DFT results

DFT-HSE06 gives monoclinic GeP (space group C2/m) a theoretical E$_{g}$ (direct) of 1.033 eV. Measurements on GeP (C2/m) find a band gap of 0.9 eV.

DFT-PBE predicts that CdZnSSe (space group Pmm2) (remark: without LO-TO splitting) has an ω$_{max}$(Γ) of 255 cm^-1.

DFT-r2SCAN predicts that ordered Ta$_{0.5}$Nb$_{0.5}$O$_{2}$ (space group Cmmm) (remark: doubtful: it includes the strain energy of another functional's geometry) has a formation energy of -2.83 eV/atom.

DFT-PBEsol gives N-phase NaNbO$_{3}$ a theoretical energy band gap of 2.72 eV. When NaNbO3 (Pbcm) is measured, the band gap is 3.48 eV.

DFT-PBEsol gives RuRhAl (space group I4mm) (remark: doubtful: it includes the strain energy of another functional's geometry) a formation energy of -0.37 eV/atom.

rigid-ion Morse (force field) predicts that Zn$_{2}$SnSiO$_{6}$ (space group R3) has a shear modulus (VRH average) of 67.78 GPa, a VRH Young's modulus of 178.1 GPa, a second-order elastic constant C$_{11}$ of 325.6 GPa, a second-order elastic constant C$_{12}$ of 140.6 GPa, a second-order elastic constant C$_{13}$ of 67.84 GPa and a second-order elastic constant C$_{33}$ of 255.9 GPa.

DFT-HSE06 gives zinc-blende CdTe (space group F$\bar{4}$3m) (+1% uniaxial deformation along [111], cell otherwise fixed) a theoretical E$_{g}$ (direct) of 1.350 eV. Experimentally, unstrained CdTe (F-43m) has a band gap of 1.44 eV (298 K).

HSE06@PBE predicts that 3R-MoSSe (-2% uniaxial deformation along [11$\bar{2}$0]) has a theoretical energy band gap of 1.11 eV. Measurements on MoSSe (P3m1) find a band gap of 1.96 eV (film, 1 layer, 13 K, scanning tunnelling spectroscopy).

DFT-PBE predicts that YLuTa2O8 (space group C2) (-2.4% biaxial strain in the (001) plane) has a CBM effective mass of 1.48 m_e.

PW91 predicts that ordered Ta$_{0.5}$Nb$_{0.5}$N (space group P$\bar{6}$) ((0001) biaxial strain, ε$_{∥}$ = +3%, ε$_{⊥}$ = 0) has a theoretical energy band gap of 0.00 eV.

PBE+U predicts that La$_{4}$Cr$_{2}$Os$_{4}$O$_{19}$ (space group I222) has a formation energy of -2.49 eV/atom.

PBE+D3 gives Au$_{4}$NF (space group P$\bar{4}$3m) (at 2.5 GPa) a V/N of 18.5 A^3/atom.

DFT-r2SCAN predicts that Sr$_{2}$ZrTiO$_{6}$ (space group I4/m) (-1.5% uniaxial deformation along [110]) has a V/N of 12.8 A^3/atom.

DFT-PBE predicts that a sheet of SnGeTe2 has a mean NN distance of 2.829 Å, a thickness excluding van der Waals radii of 3.048 Å, a cell length a of 4.378 Å, a cell parameter along the b axis of 4.581 Å and a mean distance between the Te site and its first-shell neighbors of 3.021 Å.

DFT-PBE gives Pb$_{3}$Zn$_{2}$S$_{3}$Se$_{2}$ (space group R3m) a crystal density of 6.295 g/cc, a mean NN distance of 2.626 Å, a cell length a of 3.994 Å, a unit-cell edge length c of 57.64 Å and an average distance from the Zn site to its 6 nearest neighbors of 2.928 Å.

DFT-PBE gives LaMn$_{2}$Ag$_{3}$ (space group P6/mmm) a V/N of 21.0 A^3/atom.

GW (G₀W₀@PBE) predicts that GaAlN2 (space group P4/mmm) has a theoretical energy band gap of 1.72 eV.

DFT-PBE predicts that gamma-Ni has a mean density of states in a window of roughly ±0.2 eV centred on E$_{F}$ of 1.692 states/eV per atom, a mean carrier speed at the Fermi energy of 2.797 10⁵ m/s, a spin polarisation of the electronic states near the Fermi level of -79.87 %, a shear modulus (VRH average) of 93.47 GPa, a VRH Young's modulus of 242.0 GPa and a second-order elastic constant C$_{11}$ of 273.9 GPa. In the lab, it shows a shear modulus of 80 GPa, a Young's modulus of 214 GPa (fcc) and a C11 of 245 GPa (single crystal, 300 K).

r²SCAN+D3(BJ) predicts that a 2D sheet of BSb has an ionisation energy of 4.65 eV.

DFT-r2SCAN predicts that CsGeI$_{2}$Br (space group Pmmm) (+2% equibiaxial strain in (001)) has a CBM effective mass of 0.22 m_e.

DFT-r2SCAN gives otavite (CdCO3) (space group R-3c) a reciprocal of the direction-averaged inverse hole effective mass of 1.686 m_e.

DFT-r2SCAN gives fluorite CaF$_{2}$ (-1% equibiaxial strain in (111)) a CBM effective mass of 0.56 m_e.

DFT-PBEsol gives LaPdRuSn2 (space group I-4m2) a theoretical energy band gap of 0.00 eV.

r²SCAN+rVV10 predicts that AlB$_{3}$As$_{4}$ (space group P$\bar{6}$m2) has a V/N of 20.9 A^3/atom.

PET-OMAD-S (machine-learned potential) gives Ag$_{3}$Pt (space group Pm$\bar{3}$m) (+0.75% equibiaxial strain in (001)) a V/N of 16.1 A^3/atom.

r²SCAN+D3(BJ) predicts that zinc-blende GaN (space group F$\bar{4}$3m) has a reciprocal of the direction-averaged inverse hole effective mass of 0.369 m_e. In the lab, GaN (P63mc) shows a hole mass of 0.6 m_e (density-of-states).

GFN1-xTB (tight binding) predicts that Si3GeSn2 (space group Imm2) (-0.8% uniaxial strain along [001]) has a V/N of 25.4 A^3/atom.

DFT-PBE predicts that NaZnP (space group P4/nmm) has a second-order elastic constant C$_{33}$ of 81.32 GPa, a second-order elastic constant C$_{44}$ of 27.17 GPa, a ν$_{VRH}$ of 0.254, a longitudinal wave velocity of the polycrystalline aggregate of 4.806 km s⁻¹, a S-wave velocity of the polycrystalline material of 2.761 km s⁻¹ and a θ$_{D}$ from elastic constants of 342.4 K.

DFT (LDA) gives Ga$_{4}$AlP$_{2}$As$_{3}$ (space group R3m) (-0.5% equibiaxial strain in (0001)) a reciprocal of the direction-averaged inverse hole effective mass of 0.159 m_e, an elastic strain energy of 0.661 meV atom⁻¹ and a ⟨σ$_{∥}$⟩ (tension positive) of -0.920 GPa.

DFT-PBEsol gives MnCo3 (space group C2/m) a mean density of states in a window of roughly ±0.2 eV centred on E$_{F}$ of 1.702 states/eV per atom, a mean carrier speed at the Fermi energy of 1.857 10⁵ m/s, a spin polarisation of the electronic states near the Fermi level of 11.15 % and a maximum atom-resolved spin moment of 1.746 Bohr magnetons. In the lab, Co0.75Mn0.25 (alloy, Fm-3m) shows an ordered moment of 0.6 μB (for Co, average moment).

rVV10 gives hexagonal GeSb$_{2}$Te$_{4}$ a cell length a of 4.366 Å, a unit-cell edge length c of 41.34 Å, a crystal density of 6.033 g/cc and a mean NN distance of 3.053 Å. In experiments on GeSb2Te4 (R-3m), a = 4.25, c = 41 Å (selected-area electron diffraction) and the density is 6.467 g/cm³ (stable, layered, calculated from lattice parameters).

rev-vdW-DF2 predicts that WNbS$_{4}$ (space group P$\bar{6}$m2) has a V/N of 18.6 A^3/atom.